Ca3Y2SiS4 [C2/m]; r2SCAN meta-GGA; calculated bandgap energy: 0.4 eV
V7SiO20 [P1], no spin; r2SCAN+U; calculated bandgap energy: 1.8 eV
BaSr2Nb6F20 [C2/c]; DD-r2SCANH with spin-orbit coupling; calculated bandgap energy: 3.6 eV
GeH2TeO6 [P1]; HSE06 hybrid DFT; calculated bandgap energy: 4.3 eV
Cs2Ni5Al2O6(AsO4)2 [P-1]; r2SCAN+U+rVV10; calculated bandgap energy: 2.3 eV
Pb2InTe2I [Cmcm]; r2SCAN+rVV10; calculated bandgap energy: 0.4 eV
palmierite-type barium orthovanadate; HSE06 hybrid DFT; calculated bandgap energy: 5.5 eV; vs measured: optical gap = 3.57 eV (powder, diffuse reflectance edge)
Ca2GeSiN4 [I-4]; HSE06 hybrid DFT; calculated bandgap energy: 5.0 eV
CaSnF6 [P2_1/c]; HSE06 hybrid DFT; calculated bandgap energy: 7.9 eV
Ca4SiTe2 [Pnma]; r2SCAN meta-GGA; calculated bandgap energy: 0.5 eV
Ba3Sc2Te2O12 [P-6m2]; HSE06 hybrid DFT; calculated bandgap energy: 3.9 eV
MgIn2SiP4 [I-42m]; r2SCAN+rVV10; calculated bandgap energy: 2.0 eV
KBiTeS [P2_1/m]; HSE06 hybrid DFT; calculated bandgap energy: 1.7 eV
KInO2 [P6_3/mmc]; r2SCAN meta-GGA; calculated bandgap energy: 2.8 eV
MgNi4Zn5Ge2 [Imma]; HSE06 hybrid DFT; calculated bandgap energy: 0.0 eV
Bi2TeO6 [Aea2]; HSE06 hybrid DFT; calculated bandgap energy: 2.9 eV
Ba6CaNi2W3O18 [I4/m]; r2SCAN meta-GGA; calculated bandgap energy: 2.9 eV
CsKMg2F6 [Cmcm]; HSE06 hybrid DFT; calculated bandgap energy: 8.5 eV
RbAg2AsS4 [I-42m]; DD-r2SCANH with spin-orbit coupling; calculated bandgap energy: 2.2 eV
LiGdH2O [Pnma]; HSE06 hybrid DFT; calculated bandgap energy: 4.3 eV
Ca5Zn7Mo6O30 [P1]; r2SCAN meta-GGA; calculated bandgap energy: 2.5 eV
mercuric amidochloride [Pmma]; G0W0 with spin-orbit coupling; calculated bandgap energy: 4.7 eV
PbZrO4 [P2_1]; HSE06 hybrid DFT; calculated bandgap energy: 2.7 eV
CsTa8Te12 [P-1]; vdW-DF-cx; calculated bandgap energy: 0.0 eV